Computed values

As measured, bulk KF (Fm-3m) has an optical gap of 9.8 eV (lowest absorption peak).
Q: What does GGA-PBE give for the (001) surface of KF [Fm-3m] (5.3 Å film)?
A: The calculated smallest direct gap is 5.333 eV.

Q: What does GGA-PBE give for HfZrO4 [Pc]?
A: The calculated smallest direct gap is 4.309 eV.

Task: estimate the GGA-PBEsol result for ScBS3 (100) [I-4m2] (film 6.8 angstroms in thickness).
Answer: calculated smallest direct gap 0.203 eV

Q: What does HSE06@PBE give for a two-dimensional crystal of In2TeSe [P3m1] (2L)?
A: The calculated smallest direct gap is 1.394 eV.

As measured, bulk CdSe (P63mc) has a band gap of 1.74 eV (300 K).
Q: What does HSE give for the (10-10) surface of wurtzite CdSe [P63mc] (7.5 Å film)?
A: The calculated smallest direct gap is 2.231 eV.

Task: estimate the PBE0@PBE result for RhLiRb2Cl6 (10-10) [P-3m1] (film 17.9 angstroms in thickness).
Answer: calculated smallest direct gap 4.133 eV

Q: What does GGA-PBE give for the (11-20) surface of SnGe5 [P3m1] (4.2 Å film, hydrogen-capped)?
A: The calculated smallest direct gap is 1.936 eV.

Measurements on Sn3N4 (Fd-3m) find a band gap of 1.6 eV (powder, soft X-ray absorption and emission spectroscopy).
Q: What does HSE give for beta-tin nitride [P6_3/m]?
A: The calculated smallest direct gap is 1.375 eV.

In experiments on PbO (P4/nmm), the smallest direct gap is 2.84 eV (300 K, optical absorption).
Q: What does DFT-LDA give for litharge (lead(II) oxide)?
A: The calculated smallest direct gap is 2.158 eV.

Measurements on bulk Al2O3 (R-3c) find a band gap of 8.8 eV.
Task: estimate the GGA-PBE result for alumina (11-20) [R-3] (film 9.7 angstroms in thickness).
Answer: calculated smallest direct gap 3.680 eV

Q: What does DFT-LDA give for AlSc3N4 (010) [C2/m] (film 4.6 angstroms in thickness)?
A: The calculated smallest direct gap is 0.323 eV.

In experiments on AlN (F-43m), the smallest direct gap is 5.93 eV (film, spectroscopic ellipsometry).
Q: What does GGA-PBEsol give for aluminum nitride (110) [F-43m] (film 4.6 angstroms in thickness)?
A: The calculated smallest direct gap is 2.086 eV.